| Crystal | Symmetry | Functional | Result | experiment |
|---|---|---|---|---|
| orthorhombic Sc3Ag4Ge2Si2 | Immm, orthorhombic | DFT-r2SCAN | free-carrier plasma frequency 2.85 eV; RMS Fermi velocity 4.77 ×10⁵ m/s; ρ·λ 32.4 ×10⁻¹⁶ Ω m²; minimum plasma frequency 1.93 eV; maximum plasma energy ħω_p 3.54 eV; ρλ product along the best axis 23.9 ×10⁻¹⁶ Ω m² | - |
| hexagonal La2Pd2GeBi | P-6m2, hexagonal | DFT-r2SCAN | free-carrier plasma frequency 3.02 eV; RMS Fermi velocity 3.84 ×10⁵ m/s; ρ·λ 25.2 ×10⁻¹⁶ Ω m²; minimum plasma frequency 1.34 eV; maximum plasma energy ħω_p 3.58 eV; ρλ product along the best axis 19.4 ×10⁻¹⁶ Ω m² | - |
| V4Si2CN | P-3m1 | DFT-r2SCAN | free-carrier plasma frequency 3.97 eV; RMS Fermi velocity 3.20 ×10⁵ m/s; ρ·λ 11.4 ×10⁻¹⁶ Ω m²; minimum plasma frequency 2.64 eV; maximum plasma energy ħω_p 4.49 eV; ρλ product along the best axis 9.04 ×10⁻¹⁶ Ω m² | - |
| Zr4AuC2 | Cmcm | DFT-r2SCAN | free-carrier plasma frequency 3.01 eV; RMS Fermi velocity 3.26 ×10⁵ m/s; ρ·λ 19.0 ×10⁻¹⁶ Ω m²; minimum plasma frequency 1.88 eV; maximum plasma energy ħω_p 4.11 eV; ρλ product along the best axis 10.7 ×10⁻¹⁶ Ω m² | - |
| tetragonal Nb2MnCo9 | P4/mmm, tetragonal | DFT-r2SCAN | free-carrier plasma frequency 3.21 eV; RMS Fermi velocity 2.55 ×10⁵ m/s; ρ·λ 15.2 ×10⁻¹⁶ Ω m²; minimum plasma frequency 2.74 eV; maximum plasma energy ħω_p 3.42 eV; ρλ product along the best axis 13.0 ×10⁻¹⁶ Ω m² | - |
| monoclinic V2Ni6Pt | C2/m, monoclinic | DFT-r2SCAN | free-carrier plasma frequency 2.85 eV; RMS Fermi velocity 2.06 ×10⁵ m/s; ρ·λ 13.6 ×10⁻¹⁶ Ω m²; minimum plasma frequency 2.34 eV; maximum plasma energy ħω_p 3.26 eV; ρλ product along the best axis 10.7 ×10⁻¹⁶ Ω m² | - |
| YRuZn2 | P21/m | DFT-r2SCAN | free-carrier plasma frequency 3.45 eV; RMS Fermi velocity 3.84 ×10⁵ m/s; ρ·λ 17.1 ×10⁻¹⁶ Ω m²; minimum plasma frequency 2.46 eV; maximum plasma energy ħω_p 4.07 eV; ρλ product along the best axis 12.2 ×10⁻¹⁶ Ω m² | - |
| Zr3Rh2Si4 | C2/m | DFT-r2SCAN | free-carrier plasma frequency 2.85 eV; RMS Fermi velocity 3.71 ×10⁵ m/s; ρ·λ 24.5 ×10⁻¹⁶ Ω m²; minimum plasma frequency 2.11 eV; maximum plasma energy ħω_p 3.26 eV; ρλ product along the best axis 19.7 ×10⁻¹⁶ Ω m² | - |
| cubic Nb6FeCo | Pm-3, cubic | DFT-r2SCAN | free-carrier plasma frequency 2.62 eV; RMS Fermi velocity 2.17 ×10⁵ m/s; ρ·λ 17.1 ×10⁻¹⁶ Ω m² | - |
| trigonal K3NaMg2F9 | P-3m1, trigonal | DFT-r2SCAN | free-carrier plasma frequency 0.92 eV; RMS Fermi velocity 0.77 ×10⁵ m/s; ρ·λ 48.3 ×10⁻¹⁶ Ω m²; minimum plasma frequency 0.59 eV; maximum plasma energy ħω_p 1.05 eV; ρλ product along the best axis 38.2 ×10⁻¹⁶ Ω m² | - |
| V2Pd9Cu | P4/mmm | DFT-r2SCAN | free-carrier plasma frequency 3.35 eV; RMS Fermi velocity 2.42 ×10⁵ m/s; ρ·λ 11.6 ×10⁻¹⁶ Ω m²; minimum plasma frequency 2.03 eV; maximum plasma energy ħω_p 3.85 eV; ρλ product along the best axis 9.16 ×10⁻¹⁶ Ω m² | - |
| C54 TiSi2 | Fddd, orthorhombic | DFT-r2SCAN | free-carrier plasma frequency 5.32 eV; RMS Fermi velocity 6.53 ×10⁵ m/s; ρ·λ 12.1 ×10⁻¹⁶ Ω m²; minimum plasma frequency 5.12 eV; maximum plasma energy ħω_p 5.45 eV; ρλ product along the best axis 10.8 ×10⁻¹⁶ Ω m² | plasma energy 4.2 eV (Drude fit to optical constants) |
| Sc5Mg2Pd2Pt | P4/mbm | DFT-r2SCAN | free-carrier plasma frequency 2.68 eV; RMS Fermi velocity 2.89 ×10⁵ m/s; ρ·λ 21.6 ×10⁻¹⁶ Ω m²; minimum plasma frequency 2.42 eV; maximum plasma energy ħω_p 3.14 eV; ρλ product along the best axis 19.2 ×10⁻¹⁶ Ω m² | - |
| hexagonal Zr3RhAu2Zn3 | P-62m, hexagonal | DFT-r2SCAN | free-carrier plasma frequency 3.05 eV; RMS Fermi velocity 3.35 ×10⁵ m/s; ρ·λ 20.5 ×10⁻¹⁶ Ω m²; minimum plasma frequency 2.21 eV; maximum plasma energy ħω_p 4.26 eV; ρλ product along the best axis 10.3 ×10⁻¹⁶ Ω m² | - |
| Ag4GaAl2 | P3m1 | DFT-r2SCAN | free-carrier plasma frequency 6.37 eV; RMS Fermi velocity 9.79 ×10⁵ m/s; ρ·λ 13.0 ×10⁻¹⁶ Ω m²; minimum plasma frequency 5.69 eV; maximum plasma energy ħω_p 6.69 eV; ρλ product along the best axis 11.3 ×10⁻¹⁶ Ω m² | - |
| CaSc2Ga6 | Immm | DFT-r2SCAN | free-carrier plasma frequency 2.18 eV; RMS Fermi velocity 4.04 ×10⁵ m/s; ρ·λ 44.5 ×10⁻¹⁶ Ω m²; minimum plasma frequency 1.74 eV; maximum plasma energy ħω_p 2.70 eV; ρλ product along the best axis 31.3 ×10⁻¹⁶ Ω m² | - |
| rhombohedral BaCa2Ag9 | R-3m, rhombohedral | DFT-r2SCAN | free-carrier plasma frequency 3.86 eV; RMS Fermi velocity 5.88 ×10⁵ m/s; ρ·λ 22.3 ×10⁻¹⁶ Ω m²; minimum plasma frequency 3.52 eV; maximum plasma energy ħω_p 4.46 eV; ρλ product along the best axis 18.2 ×10⁻¹⁶ Ω m² | - |
| La2Pt2Ge | Immm | DFT-r2SCAN | free-carrier plasma frequency 3.08 eV; RMS Fermi velocity 5.33 ×10⁵ m/s; ρ·λ 29.0 ×10⁻¹⁶ Ω m²; minimum plasma frequency 2.63 eV; maximum plasma energy ħω_p 3.64 eV; ρλ product along the best axis 22.6 ×10⁻¹⁶ Ω m² | - |
| orthorhombic Sr3Pd3Zn2 | Cmcm, orthorhombic | DFT-r2SCAN | free-carrier plasma frequency 3.28 eV; RMS Fermi velocity 4.93 ×10⁵ m/s; ρ·λ 24.4 ×10⁻¹⁶ Ω m²; minimum plasma frequency 2.53 eV; maximum plasma energy ħω_p 3.82 eV; ρλ product along the best axis 19.0 ×10⁻¹⁶ Ω m² | - |
| orthorhombic CrNiRh | Imm2, orthorhombic | DFT-r2SCAN | free-carrier plasma frequency 3.39 eV; RMS Fermi velocity 2.50 ×10⁵ m/s; ρ·λ 11.9 ×10⁻¹⁶ Ω m²; minimum plasma frequency 3.15 eV; maximum plasma energy ħω_p 3.76 eV; ρλ product along the best axis 10.0 ×10⁻¹⁶ Ω m² | - |
| orthorhombic Pd8Zn2In | Immm, orthorhombic | DFT-r2SCAN | free-carrier plasma frequency 4.16 eV; RMS Fermi velocity 4.81 ×10⁵ m/s; ρ·λ 15.4 ×10⁻¹⁶ Ω m²; minimum plasma frequency 4.04 eV; maximum plasma energy ħω_p 4.28 eV; ρλ product along the best axis 15.2 ×10⁻¹⁶ Ω m² | - |
| monoclinic Sr2YPdO6 | P2_1/c, monoclinic | DFT-r2SCAN | free-carrier plasma frequency 1.13 eV; RMS Fermi velocity 1.12 ×10⁵ m/s; ρ·λ 46.3 ×10⁻¹⁶ Ω m²; minimum plasma frequency 1.07 eV; maximum plasma energy ħω_p 1.20 eV; ρλ product along the best axis 43.0 ×10⁻¹⁶ Ω m² | - |
| cubic Pd3VTe4 | P-43m, cubic | r2SCAN+rVV10 | free-carrier plasma frequency 2.67 eV; RMS Fermi velocity 3.19 ×10⁵ m/s; ρ·λ 25.4 ×10⁻¹⁶ Ω m²; spin polarization of the current -17 % | - |
| monoclinic ScTa2C2 | C2/c, monoclinic | DFT-r2SCAN | free-carrier plasma frequency 3.18 eV; RMS Fermi velocity 3.72 ×10⁵ m/s; ρ·λ 19.7 ×10⁻¹⁶ Ω m²; minimum plasma frequency 2.61 eV; maximum plasma energy ħω_p 4.03 eV; ρλ product along the best axis 13.1 ×10⁻¹⁶ Ω m² | - |